At the r²SCAN level, Heusler GaNi2Ti (Fm-3m) shows a DOS within ~0.2 eV of EF of 0.792 states/eV per atom and a mean Fermi speed of 3.073 10⁵ m/s.

According to optB88-vdW, boron nitride (BN) (P-6m2) ((0001) plane strained biaxially by -4.5%, remaining dimensions unchanged) has an electron band mass of 0.73 mₑ.

At the MEAM (force field) level, bcc vanadium (under an applied pressure of 16 GPa) shows an atomic volume of 12.8 Å3/atom. Experiment gives V (Im-3m) at ambient pressure a volume of 13.88 Å³/atom (diffraction).

At the GGA-PBEsol level, ordered Mg0.5Hg0.5S (P-4m2) ((001) plane strained biaxially by -1%) shows a hole eff. mass (directional harmonic avg.) of 0.336 mₑ, a modulus of rigidity (Hill average) of 16.13 GPa, a Hill-averaged Young's modulus of 44.41 GPa, a single-crystal elastic constant C11 of 89.47 GPa and a single-crystal elastic constant C12 of 39.44 GPa.

According to GGA-PBEsol, C11b CuHf2 has a single-crystal elastic constant C13 of 103.7 GPa, a single-crystal elastic constant C33 of 175.9 GPa, a single-crystal elastic constant C44 of 76.83 GPa, a Voigt-Reuss-Hill Poisson ratio ν_VRH of 0.299, a polycrystalline longitudinal sound velocity of 4.053 km/s and a transverse elastic wave velocity in the polycrystal of 2.168 km/s.

At the GGA-PBEsol level, ZrTiC (R3m) shows an E_form of -0.67 eV per atom.

At the GGA-PBEsol level, wurtzite Si0.5Ge0.5 (P63mc) ((0001) plane strained biaxially by +1.2%) shows a compression modulus of 74 GPa.

According to PET-OMAD-S (machine-learned potential), rhodium (Rh) has a compression modulus of 275 GPa. Measurements on it find a bulk modulus of 269 GPa.